PBE0 gives SrLu2O4 (Cmcm) a formation energy of -3.4 eV/atom.

r²SCAN+rVV10 predicts that Pb<sub>2</sub>SnO<sub>4</sub> (P4<sub>2</sub>/mbc, no. 135) has a volume of 17 Å³/atom.

r²SCAN, quasi-harmonic to first order gives Fe<sub>5</sub>Pd<sub>7</sub> (C2/m, no. 12) a mean linear thermal expansion at 300 K by r2SCAN of 12.62 10⁻⁶/K, a mean linear thermal expansion from 300 to 1000 K by r2SCAN of 13.2 10⁻⁶/K, a mean Grüneisen parameter at 300 K by r2SCAN of 2.26 and a thermal pressure coefficient at 300 K by r2SCAN of 6.46 MPa/K.

r²SCAN+U gives a (110) slab of Mn(BF<sub>4</sub>)F (C2/c, no. 15) an ionization potential of 8.1 eV.

strained cells' stresses (r²SCAN+rVV10) predicts that K2Te3 (Pnma) (temperature: 600, bands: hse06, carriers: electrons, doping: 19) has a longitudinal modulus, as AMSET was given it of 31 GPa.

r²SCAN with the coupling to phonons gives Ag4Zn3Al2 (P-1) a Sommerfeld coefficient γ in r2SCAN of 5.46 mJ/(mol K²).

r²SCAN+rVV10 gives Li<sub>3</sub>Ba<sub>4</sub>H<sub>10</sub> (I4/mmm, no. 139) a formation energy of -0.6 eV/atom.

r²SCAN, intrinsic part, bands filled at 300 K gives HgSn2Bi2 (I4/mmm) a spin Hall conductivity in r2SCAN with the spin along its own flow of 179 ħ/e S/cm and a spin Hall conductivity in r2SCAN of 229 ħ/e S/cm.

Boltzmann equation in r²SCAN predicts that Cu<sub>2</sub>BeGeTe<sub>4</sub> (I-42m, no. 121) (temperature: 300) (remark: without scattering by electrons) has a mean lattice thermal conductivity at 300 K by the Boltzmann equation in r2SCAN of 13.60 W/(m K), a lattice thermal conductivity in r2SCAN at 300 K in the worst direction of 12.11 W/(m K) and a ratio of the lattice thermal conductivity in r2SCAN at 300 K in the best direction to that in the worst of 1.18.

HSE06+D3 predicts that smirnite (Bi<sub>2</sub>O<sub>2</sub>(TeO<sub>3</sub>)) has a calculated least direct gap of 3.16 eV, a calculated band gap with spin-orbit coupling of 3.08 eV, a density of 8.13 g/cm³ and an energy above competing phases of -23 meV/atom. As measured, it has a band gap of 3.21 eV and a density of 7.78 g/cm³ (smirnite, specific gravity).

r2SCAN gives BaTe<sub>4</sub>O<sub>9</sub> (C2/c, no. 15) a shear modulus of 19 GPa and a Young's modulus of 47 GPa.

r2SCAN predicts that a (110) slab of Sc<sub>2</sub>CuGa<sub>3</sub> (Pmm2, no. 25) has a work function of 3.8 eV.

r2SCAN predicts that Hf2Mn3Ir (R-3m) has a shear modulus of 89 GPa and a Young's modulus of 220 GPa.

r²SCAN+rVV10 predicts that CrSnSe<sub>3</sub> (R-3, no. 148) (remark: without scattering by spins) has a lattice thermal conductivity along a at 300 K by the Boltzmann equation in r2SCAN of 6.66 W/(m K), a lattice thermal conductivity along b at 300 K by the Boltzmann equation in r2SCAN of 6.66 W/(m K), a lattice thermal conductivity along c at 300 K by the Boltzmann equation in r2SCAN of 0.86 W/(m K), a mean lattice thermal conductivity with one isotope of each element at 300 K by the Boltzmann equation in r2SCAN of 4.82 W/(m K) and a lattice thermal conductivity in r2SCAN with dispersion forces at 300 K in the best direction of 6.7 W/(m K).

r²SCAN+rVV10 predicts that Sn<sub>4</sub>Sb<sub>2</sub>P (R-3m, no. 166) has a formation energy of 0.0 eV/atom.

r2SCAN gives AgZnGaSe<sub>3</sub> (Cc, no. 9) a bulk modulus of 59 GPa.

r2SCAN predicts that a (001) slab of Ti<sub>3</sub>Zn<sub>2</sub>Ga (Cmmm, no. 65) has a surface energy of 2.1 J/m2.

r²SCAN+rVV10 predicts that Ga<sub>2</sub>BiAs (P-4m2, no. 115) has a bulk modulus of 57 GPa.

ensemble Monte Carlo (on r²SCAN's valleys corrected by HSE06) gives CaBe<sub>2</sub>P<sub>2</sub> (P-3m1, no. 164) an electron mobility along the field by Monte Carlo at 600 K of 61 cm²/(V s), a mean energy of electrons at 100 kV/cm and 600 K of 0.094 eV, a mean velocity of electrons over their first 50 nm at 100 kV/cm and 600 K of 0.54 10⁷ cm/s and a drift velocity of electrons at 100 kV/cm and 600 K of 0.55 10⁷ cm/s.

vdW-DF-cx gives Hf<sub>2</sub>AuAl<sub>3</sub> (R-3m, no. 166) a volume of 17 Å³/atom.

r2SCAN predicts that Sc4C2As (Cmcm) has a width of the hyperbolic range of photon energy of 0.00 eV, a chroma C* of 1, a lightness L* of 69, a redness a* of 1, a yellowness b* of 0.0 and a share of sunlight that a flat surface absorbs of 59 %.

r²SCAN with independent particles and HSE06's gap, at 589 nm predicts that Tl<sub>2</sub>Ti<sub>4</sub>O<sub>9</sub> (C2/m, no. 12) (gap: HSE06, wavelength: 589, thickness: 500) has a refractive index at 589 nm, if that lies below the direct gap of 2.33 and a birefringence at 589 nm, if that lies below the direct gap of 0.109.

r²SCAN+rVV10 predicts that a (110) slab of MgAl (P4/mmm, no. 123) has a surface energy of 1.0 J/m2.

r2SCAN predicts that LaScS3 (Pnma) has a static dielectric constant of 22.